{"formula": "Rb₂PbSeSO₆", "sg": "R3̄m", "xc": "DFT (PBEsol)", "ΔEf [eV per atom]": -1.48}
{"formula": "sudburyite (PdSb)", "sg": "P63/mmc", "xc": "AM05", "density of electronic states g(E) within roughly 0.2 eV on either side of the Fermi level [states/eV per atom]": 0.480, "average electron speed at the Fermi level [10⁵ m/s]": 7.518}
{"formula": "Ti₂GaAl", "sg": "Pmmm", "case": "+2% biaxial strain parallel to (001)", "xc": "PET-OMAD-S (machine-learned potential)", "energy difference ΔE with respect to the unstrained lattice [meV per atom]": 7.591, "mean in-plane stress (negative in compression) [GPa]": 4.043}
{"formula": "FeNbTe₄", "sg": "P2/m", "xc": "DFT-LDA", "net magnetic moment μ [μB per atom]": 0.14}
{"formula": "Ta3Mn3Sb2", "sg": "Pmm2", "xc": "r2SCAN meta-GGA", "remark": "doubtful: it includes the strain energy of another functional's geometry", "ΔEf [eV per atom]": 0.06}
{"formula": "TiSnSe₄", "sg": "P3m1", "case": "-1% biaxial strain parallel to (0001)", "xc": "DFT-LDA", "cell volume per atom [Å3/atom]": 22.6}
{"formula": "SrFe2ZrO6", "sg": "P4/mmm", "xc": "r2SCAN+rVV10", "density of electronic states g(E) within roughly 0.2 eV on either side of the Fermi level [states/eV per atom]": 0.458, "spin polarisation in the vicinity of the Fermi level [%]": -57.84, "largest single-site spin moment (m_max) [μB]": 3.095}
{"formula": "SiGe", "sg": "R3̄m", "case": "+1.5% (0001) biaxial strain, out-of-plane dimension fixed", "xc": "Tersoff (force field)", "energy difference ΔE with respect to the unstrained lattice [meV per atom]": 6.328, "mean in-plane stress (negative in compression) [GPa]": 3.078}
{"formula": "Cu2InAlO4", "sg": "P-3m1", "xc": "SevenNet-l3i5+D3(BJ) (machine-learned potential)", "elastic tensor component C44 [GPa]": 25.16}
{"formula": "AlN", "sg": "P63/mmc", "observed": "AlN (P63mc): volume = 10.43 Å³/atom (diffraction)", "xc": "rev-vdW-DF2", "cell volume per atom [Å3/atom]": 15.4}
{"formula": "In2AlSb3", "sg": "P-3m1", "xc": "DFT (PBE)", "density of electronic states g(E) within roughly 0.2 eV on either side of the Fermi level [states/eV per atom]": 0.575}
{"formula": "C49-titanium disilicide", "observed": "TiSi2 (Fddd): volume = 14.14 Å³/atom (diffraction)", "xc": "PET-OMat-S (machine-learned potential)", "cell volume per atom [Å3/atom]": 14.4}
{"formula": "elemental iron (Fe)", "sg": "Fm3̄m", "observed": "Fe (Im-3m): shear modulus = 81.6 GPa (293 K, soft), Young's modulus = 207 GPa (ingot iron)", "xc": "MEAM (force field)", "modulus of rigidity (Hill average) [GPa]": 42.90, "Hill Young's modulus EH [GPa]": 118.8, "total energy with respect to the body-centered cubic phase [meV per atom]": 48.11}
{"formula": "InGa₃O₆", "sg": "Cm", "xc": "DFT (PBEsol)", "effective mass of electrons [m₀]": 0.21}
{"formula": "TlGaBi₂", "sg": "P4/mmm", "xc": "WC", "theoretical band gap [eV]": 0.00}
{"formula": "GeSiC₂", "sg": "R3m", "case": "in the unit cell of SnSiC₂", "xc": "r2SCAN meta-GGA", "theoretical band gap [eV]": 1.82}
{"formula": "PbMgSeTe", "sg": "P3m1", "xc": "MACE-MPA-0 (machine-learned potential)", "cell volume per atom [Å3/atom]": 36.5}
{"formula": "wurtzite carborundum", "case": "uniaxially strained by +1% along [0001], zero transverse strain", "observed": "unstrained SiC (3C, F-43m): smallest direct gap = 6.0 eV (298 K)", "xc": "GLLB-SC", "theoretical minimum direct band gap [eV]": 5.519}
{"formula": "TiTaC₂", "sg": "R3̄m", "case": "+0.5% biaxial strain parallel to (0001)", "xc": "r2SCAN meta-GGA", "density of electronic states g(E) within roughly 0.2 eV on either side of the Fermi level [states/eV per atom]": 0.279, "average electron speed at the Fermi level [10⁵ m/s]": 7.170}
{"formula": "marcasite-type OsP2", "sg": "Pnnm", "case": "+1.6% uniaxial strain along [010]", "observed": "unstrained OsP2 (Pnnm): band gap = 1.13 eV (powder, 298 K, diffuse reflectance)", "xc": "r2SCAN meta-GGA", "theoretical band gap [eV]": 0.92}
{"formula": "PtSiCSn", "sg": "P3m1", "xc": "r2SCAN meta-GGA", "cell volume per atom [Å3/atom]": 16.4}
{"formula": "CoPd", "sg": "P6̄m2", "observed": "CoPd (alloy, Fm-3m): saturation moment per atom = 1.165 μB (magnetic induction)", "xc": "DFT (PBE)", "net magnetic moment μ [μB per atom]": 1.14}
{"formula": "NiFe", "sg": "Pm3̄m", "observed": "Fe0.5Ni0.5 (alloy, Fm-3m): ordered moment = 2.54 μB (single crystal, for Fe, 300 K, disordered, neutron scattering)", "xc": "vdW-DF-cx", "density of electronic states g(E) within roughly 0.2 eV on either side of the Fermi level [states/eV per atom]": 1.574, "average electron speed at the Fermi level [10⁵ m/s]": 2.378, "spin polarisation in the vicinity of the Fermi level [%]": -82.85, "largest single-site spin moment (m_max) [μB]": 2.670}
{"formula": "RuSb4", "sg": "P21/c", "xc": "LAK", "cell volume per atom [Å3/atom]": 27.2}
{"formula": "stannous telluride (SnTe)", "case": "atomically thin sheet", "xc": "GLLB-SC", "remark": "doubtful", "effective mass of electrons [m₀]": 0.09}
{"formula": "barium iron tantalate (Ba₂FeTaO₆)", "sg": "P4/mmm", "xc": "DFT (PBE)", "net magnetic moment μ [μB per atom]": 0.42}
{"formula": "Mg₂ZnO₃", "sg": "I4/mmm", "case": "+1.5% biaxial strain parallel to (001)", "xc": "DFT (PBE)", "theoretical band gap [eV]": 2.29}
{"formula": "ScAlN₂", "sg": "R3̄m", "xc": "MACE-MPA-0 (machine-learned potential)", "total energy with respect to the P4/mmm-ordered phase [meV per atom]": -122.6}
{"formula": "β-disodium disulfide", "case": "at a pressure of 6 GPa", "xc": "optB88-vdW", "remark": "doubtful", "reciprocal of the direction-averaged inverse hole effective mass [m₀]": 0.876}
{"formula": "orthorhombic magnesium germanium nitride", "xc": "DFT (PBE)", "effective mass of electrons [m₀]": 0.24}
{"formula": "TaW₆Mo", "sg": "R3̄m", "xc": "PET-OMat-S (machine-learned potential)", "lowest optical phonon frequency at Γ (imaginary shown as negative) [1/cm]": 121.5}
{"formula": "P-copper tungsten sulfide", "case": "+3% biaxial strain parallel to (001)", "xc": "PBE+D3(BJ)", "εzz (z normal to the (001) plane) [%]": -1.736}